First-principles data

According to r²SCAN, Rb2CuPo2 (Ibam) has a formation energy per atom of -0.62 eV atom⁻¹.
At the r²SCAN level, GeSiO4 (Cc) shows a calculated electronic band gap of 5.09 eV.
At the MACE-MPA-0 (machine-learned potential) level, Lu2VNiO6 (R-3) shows a single-crystal elastic constant C44 of 44.98 GPa, a ν_VRH of 0.326, a polycrystalline longitudinal sound velocity of 5.192 km s⁻¹, a polycrystalline transverse sound velocity of 2.640 km s⁻¹ and a Debye temperature derived from elastic moduli of 388.8 K.
According to RPA@r2SCAN, LaPd2Sb (Fm-3m) has a formation energy per atom of -0.86 eV atom⁻¹.
According to evGW0@r2SCAN, Cs2KHSe2O8 (C2/m) has a calculated electronic band gap of 7.90 eV.
At the HSE level, MgY2Ni9 (R3m) (-0.75% (10-10) biaxial strain) shows a magnetization M of 0.27 μB/atom.
At the r²SCAN level, Ag2CeN2 (P-3m1) (-1.2% (0001) biaxial strain) shows a density of states within about 0.2 eV of the Fermi energy of 0.167 states/eV per atom, a total energy per atom referenced to zero strain of 2.817 meV per atom and a half-trace of the in-plane stress tensor (compression negative) of -2.236 GPa.
At the LDA level, Ir2AgZn5 (I4/mmm) shows a density of states within about 0.2 eV of the Fermi energy of 0.391 states/eV per atom.
At the r²SCAN level, CsRbH2Cl4 (I422) (P = 1 GPa) shows an average volume per atom of 26.7 Å³ per atom.
At the SevenNet-l3i5 (machine-learned potential) level, KCoF3 (potassium cobalt fluoride) (P4/mmm) (+0.75% uniaxial deformation along [001]) shows an average volume per atom of 13.8 Å³ per atom. When unstrained KCoF3 (Pm-3m) is measured, the volume is 13.49 Å³/atom (diffraction).
According to r²SCAN, La8As4Sb3P (I4/mmm) ([001] axis strained by +4.5%, remaining dimensions unchanged) has a mean nearest-neighbour distance of 3.137 angstrom, a minimum first-shell distance around P of 3.066 angstrom and a maximum first-shell P–neighbour separation r_max of 3.244 angstrom.
At the rVV10 level, C18H10Cl2O2S2 (P-1) (remark: doubtful) shows a m_e* of 5.10 m_e.
According to RPA@r2SCAN, Li2C2N2SeS (Pm) (remark: doubtful: it includes the strain energy of another functional's geometry) has a formation energy per atom of -0.37 eV atom⁻¹.
At the GW (G0W0 from r2SCAN) level, Rb2CdGeSe4 (I-4) (at the lattice parameters of K2CdGeSe4) shows a calculated electronic band gap of 3.15 eV.
According to SOGGA, UAuSb2 (P4/nmm) (+3% (001) biaxial strain) has a density of states within about 0.4 eV of the Fermi energy of 1.728 states/eV per atom and a maximum spin magnetic moment on a single atom of 2.193 μB.
According to optB88-vdW, beta-quartz silica (-1.6% uniaxial deformation along [0001]) (remark: doubtful) has a hole eff. mass (directional harmonic avg.) of 2.939 m_e.